First-principles data

Compound & Symmetry & System & Theory & Remark & Result & lab value \\
\hline
Ti$_{8}$AlS$_{9}$ & R3m, rhombohedral & closely spaced impurity pair & r2SCAN & - & lattice constant a 9.815 Å; lattice constant c 19.29 Å; shortest distance between the two Al atoms 3.200 Å & - \\
AuAg & Pmma, orthorhombic & (001) slab, t$_{film}$ = 20.0 Å & vdW-DF-cx & - & work function 4.9 eV & - \\
MgZn$_{5}$O$_{6}$ & C2/m, monoclinic & (100) slab, t$_{film}$ = 6.4 Å & r2SCAN+D4 & - & calculated smallest direct gap 1.494 eV & - \\
LaH$_{2}$I & R$\bar{3}$m, rhombohedral & nanosheet, 2-layer-thick film & r2SCAN+rVV10 & - & calculated smallest direct gap 2.980 eV & - \\
rubidium hexachlorotellurate & I4/m, tetragonal & - & HSE06 & - & calculated band gap 3.5 eV & Rb2TeCl6 (Fm-3m): optical gap = 2.38 eV (300 K, diffuse reflectance) \\
CaRuFeP2 & I-4m2 & neutral Ru-on-P antisite, 25-atom cell & PBEsol & - & density of states within about 0.4 eV of the Fermi level 0.661 states/eV per atom; spin polarisation near the Fermi level -7.06 %; net spin moment of the cell 1.784 μB; largest spin moment on one atom 0.745 μB & - \\
La3MnGaS7 & P63 & Se substituting for S (site 1 of 3), 1 in 14 & PBEsol & not the ground state & net spin moment of the cell 10 μB; largest spin moment on one atom 4.187 μB & - \\
Sr2MgSb2 & Cmc21 & (110) surface, 9.2 Å film & LDA & - & calculated band gap 0.7 eV & - \\
TiSbTe & C2/m & neutral Ti-on-Te antisite, 30-atom cell & r2SCAN & - & mean outward shift of the defect site's first shell of neighbours 0.061 Å; largest shift of a host atom 0.149 Å & - \\
YNbN$_{2}$O & Pmc2$_{1}$, orthorhombic & - & HSE06 & - & calculated smallest direct gap 3.344 eV & - \\
Mo3Zn & Pm-3n & neutral H interstitial, 32-atom cell & r2SCAN & - & largest shift of a host atom 0.058 Å & - \\
Sr$_{4}$SbBr$_{5}$ & C2/m, monoclinic & neutral v$_\text{Sr}$ center (next to 4 Br and 2 Sb), pure-element reservoirs, 30-atom supercell & r2SCAN+rVV10 & doubtful: it includes the strain energy of another functional's geometry & defect formation energy 4.3 eV & - \\
V$_{2}$IrC & P6$_{3}$/mmc, hexagonal & (11$\bar{2}$0) slab, t$_{film}$ = 5.6 Å & vdW-DF-C09 & - & work function 4.1 eV & - \\
Ca$_{2}$GaSi & Amm2, orthorhombic & (010) slab, t$_{film}$ = 6.6 Å & vdW-DF-cx & - & work function 2.7 eV & - \\
In2GaN3 & R3 & - & HSE06 & - & calculated widest gap near the Fermi level 1.230 eV; calculated gap between filled and empty levels 1.230 eV & - \\
GeSiC & Cm, monoclinic & (010) slab, t$_{film}$ = 9.9 Å & r2SCAN & doubtful: the cells may differ in a second way, such as a distortion that only some of them made, so their differences needn't come from the stated change & distance between the film's outermost nuclei 8.991 Å & - \\